Computed values

- Mg2SnSiO6 in R3, neutral antisite Si on the Mg sublattice (site 2 of 2), 40-atom cell: rSCAN calculated widest gap near the Fermi level 2.352 eV, calculated gap between filled and empty levels 1.594 eV
- TiSSe in P-3m1, freestanding sheet, 2 layers: DFT (LDA) (remark: doubtful: it includes the strain energy of another functional's geometry) cleavage energy 0.3 J/m²
- Al5GaP2As4 in Cm: DFT-PBEsol density 3.559 g/cm³, mean distance to the nearest neighbour 2.399 Å, lattice constant a 6.866 Å, lattice constant b 11.89 Å, lattice constant c 6.865 Å, β of the conventional cell 109.5 °
- ordered Ga0.4Al0.6P(010) surface in Cm, 3.9 Å film: DFT (r2SCAN) ionization potential 6.1 eV
- Ga3SbAs2(11-20) surface in P3m1, 6.3 Å film: HSEsol ionization potential 5.3 eV
- hafnon (hafnium silicate), Hf-site Sc, 1 in 6: PET-OMat-S (machine-learned potential) substitution energy 2.5 eV
- Pb6SeSTe4 in Cmmm: DFT-PBE (remark: doubtful: it includes the strain energy of another functional's geometry) energy of mixing from Pb3SeTe2 and Pb3STe2 in the I4/mmm structure 0.592 meV/atom
- In3GaN4 in Cm: PBEsol+D3(BJ) (remark: doubtful: it includes the strain energy of another functional's geometry) formation energy -0.3 eV per atom
- wurtzite boron phosphide(10-10) surface in P63mc, 5.5 Å film: DFT (r2SCAN) electron affinity 4.5 eV
- K2TlIn(110) surface in F-43m, 8.7 Å film: DFT-PBE mean distance to the nearest neighbour 3.411 Å, distance between the film's outermost nuclei 9.277 Å, shortest distance between two atoms 3.207 Å
- LiZn3(0001) surface in P63/mmc, 4.4 Å film: DFT-PBE surface energy 0.7 J/m²
- ordered Cd0.5Hg0.5Te(11-20) surface in P3m1, 9.1 Å film: optB88-vdW calculated band gap 1.4 eV
- SnSiGe2 in R3m: DFT (LDA) lattice constant a 4.087 Å, lattice constant c 40.18 Å
- NiCu(110) surface in Pm-3m, 4.0 Å film: DFT-PBE work function 4.9 eV
- monoclinic HfO2 in P21/c: DFT (r2SCAN) volume 12 Å³ per atom [experiment: volume 11.53 Å³/atom (diffraction)]
- Li4PbSe2I2 in P4/mmm, neutral Pb vacancy defect, 36-atom cell, from the pure elements: PET-OMat-S (machine-learned potential) formation energy 2.4 eV
- ordered Sb2Se1.5Te1.5(010) surface in C2/m, 8.3 Å film: HSE03 electron affinity 3.9 eV
- 4H-germanium carbide in P63mc, Ge-site Bi (site 2 of 2), under -2% of biaxial strain in the (0001) plane, 1 in 16: optB88-vdW calculated widest gap near the Fermi level 1.053 eV, calculated gap between filled and empty levels 0.000 eV
- WGeSi(001) surface in Cmcm, 9.2 Å film: DFT (r2SCAN) (remark: doubtful: it includes the strain energy of another functional's geometry) surface energy 2.1 J/m²
- Pt in Fm-3m, (001) surface, 3.9 Å film: DFT (r2SCAN) calculated band gap 0.0 eV [experiment: bulk Pt (Fm-3m): band gap 0 eV (a metal, no gap)]
- NaLiBa2H6 in Fm-3m, Na-site Pb, 1 in 4: DFT-PBE lattice constant a 8.367 Å, mean distance from the doped site to its 6 nearest neighbours 2.263 Å, change in volume per atom 4.350 %
- HfZr2S6 in P-3m1, neutral antisite Zr on the Hf sublattice, 36-atom cell, from the pure elements: DFT-PBE (remark: doubtful: it includes the strain energy of another functional's geometry) formation energy -0.1 eV
- Hg3Zn2SeTe4 in Cm: PET-OMat-S+D3(BJ) (machine-learned potential) shear modulus (Hill average) 15.99 GPa, Young's modulus (Hill average) 42.78 GPa, Poisson's ratio (Hill average) 0.337, longitudinal speed of sound in a polycrystal 3.032 km/s, transverse speed of sound in a polycrystal 1.502 km/s, elastic Debye temperature 159.8 K
- lutetium monotelluride (LuTe) in P63/mmc, (11-20) slab, 10.0 Å film: DFT-PBEsol density of states within about 0.2 eV of the Fermi level 0.639 states/eV per atom
- MoReSe4 in Cm, freestanding sheet, 2 layers: DFT-PBE work function 4.1 eV
- Hg2AsI in R3m, As-site Se, 25% Se: PBEsol+D3 density of states within about 0.4 eV of the Fermi level 0.200 states/eV per atom
- HfSe2, sheet: DFT-PBE density of states within about 0.4 eV of the Fermi level 0.127 states/eV per atom
- Na2LiSc3N3Cl3 in Cm: DFT-PBEsol (remark: doubtful) mean electron effective mass 1.00 electron masses
- VWN2(100) surface in Imm2, 8.5 Å film: MACE-MPA-0 (machine-learned potential) surface energy 2.1 J/m²
- niobium disulfide (NbS2), freestanding sheet: DFT-PBEsol density of states within about 0.4 eV of the Fermi level 0.678 states/eV per atom
- MnZn(110) surface in Pm-3m, 8.5 Å film: DFT-PBE (remark: not the ground state) surface energy 1.5 J/m²
- SiGe in P1, Mn substituting for Si (site 5 of 5), 1 in 15: DFT-PBEsol net spin moment of the cell 3 μB, largest spin moment on one atom 3.017 μB